First-principles data

CuAlTe$_{2}$ in I$\bar{4}$2d / PBEsol / net magnetic moment μ: 0.00 Bohr magnetons per atom
Li$_{6}$Mg$_{5}$Ni$_{14}$Cu$_{4}$Bi$_{16}$ in R$\bar{3}$m / r2SCAN+rVV10 / E$_{form}$: -0.11 eV atom⁻¹
Ti3WC3N in Pm-3m, dilute Cu solute / r2SCAN / Cu solution enthalpy: 2.86 eV / ΔH$_{sol}$(Cu) at saturation: 2.86 eV / volume change per Cu solute atom: 9.0 Å³ / change in heat of solution ΔH$_{sol}$ on going from the elemental reference to saturation: 0.00 eV
LiZnGaSi3S3 in C2/m / r2SCAN+rVV10 / net magnetic moment μ: 0.00 Bohr magnetons per atom
Na2Si2O5 in I4/m / r2SCAN / volume: 13.9 Å3/atom [observed: Na2Si2O5 (P21/c): volume = 13.09 Å³/atom (diffraction)]
CdAu$_{2}$O$_{4}$ in Fddd / r2SCAN / net magnetic moment μ: 0.00 Bohr magnetons per atom
YCuO2 in P63/mmc / r2SCAN+U, for its lowest face / surface energy: 0.87 J/m2 / surface ionization energy: 4.97 eV
V2AlC MAX phase in P63/mmc, neutral C vacancy / r2SCAN / total magnetic moment change ΔM upon vacancy formation: 0.00 Bohr magnetons
Li$_{2}$ZnSnS$_{3}$ in R3m / r2SCAN / theoretical density: 3.50 g/cm^3 / cohesive energy of the solid: 3.38 eV atom⁻¹
LiRa$_{2}$BiSe in P6$_{3}$/mmc / r2SCAN+rVV10 / calculated electronic band gap: 1.16 eV
LaZr$_{3}$N$_{5}$ (113) surface in P2/m / r2SCAN (remark: perhaps lowered by a distortion) / γ$_{surf}$: 0.90 J/m2
Ca$_{2}$Ni$_{5}$O$_{12}$ in P$\bar{1}$ / r2SCAN+U / shear modulus: 50 GPa / E: 132 GPa